Computed values

[r2SCAN meta-GGA] AlAuHf (F-43m, no. 216): E_f = -0.60 eV atom⁻¹
[r2SCAN meta-GGA] Br2Ca6IN3 (P-3m1, no. 164): volume per atom = 21.1 Å3/atom
[r2SCAN meta-GGA] Ti3NbPd2 (P4/mmm): average Bader volume of Ti = 11.1 Å³, average Bader volume of Nb = 20.7 Å³, average Bader volume of Pd = 21.4 Å³
[r2SCAN meta-GGA] Cs2NaCo(CN)6 (P21/c): effective mass of electrons = 33.00 m_e
[r²SCAN+U] high-pressure O9P2V2: mean atoms-in-molecules (AIM) charge on V = 2.22 e, mean atoms-in-molecules (AIM) charge on P = 3.91 e, mean atoms-in-molecules (AIM) charge on O = -1.36 e
[r2SCAN meta-GGA] CuTc2U (P4/mmm, no. 123): DOS(E_F) (with SOC) = 0.84 per eV per atom
[r²SCAN+rVV10] C10H12F6FeN4O6S2 (P-1): E_f = -0.67 eV atom⁻¹
[r²SCAN+rVV10] Ba2CaSe4Sr (P2/m, no. 10): volume per atom = 31.9 Å3/atom
[r2SCAN meta-GGA] Co8Nb3Zr (P3m1, no. 156) (remark: metallic, and in good metals electrons carry most of the heat): Pugh's ratio B/G = 3.31, longitudinal sound velocity v_L = 5.54 km/s, transverse sound velocity = 2.57 km/s, mean sound velocity v_m = 2.90 km/s, Θ_D = 364 K, minimal lattice thermal conductivity (k_min) = 1.1 W m-1 K-1
[r2SCAN meta-GGA] BaCuIrNi (R3m, no. 160): reflectance at 450 nm = 55 %, reflectance at 550 nm = 52 %, reflectance at 633 nm = 51 %, reflectance at 650 nm = 50 %
[r²SCAN+rVV10] La4SeSnTe2 (P2/m, no. 10): mean interband ε″ (800–2500 nm) = 5.7
[r2SCAN meta-GGA] F3Y (P63/mmc, no. 194): volume per atom = 11.5 Å3/atom [measured: F3Y (Pnma): volume 11.96 Å³/atom (diffraction)]
[r²SCAN+rVV10 shifted to the HSE06 gap] Cl5K4Tl (Immm, no. 71): direct absorption onset at α = 1 μm⁻¹ = 4.87 eV, theoretical absorption edge offset above E_g = 0.06 eV, direct absorption onset at α = 10 μm⁻¹ = 4.92 eV, absorption coefficient at 589 nm from direct transitions = 0.00 per μm, limiting efficiency of a 0.5-micrometre-thick solar cell based on the direct absorption spectrum = 0.0 %
[r²SCAN+rVV10] Br2IK7O2 (I4/mmm, no. 139): volume per atom = 29.9 Å3/atom
[r²SCAN+rVV10] K3PaS6Sr2 (C2/m, no. 12): valence-band hole effective mass at an angle of 3° to a = 1.8 m_e, m_h* along b = 2.4 m_e, hole effective mass at 3° from the normal to the ab plane = 13 m_e
[r2SCAN meta-GGA] HfMgSb (P4/nmm, no. 129): DOS(E_F) (with SOC) = 0.24 per eV per atom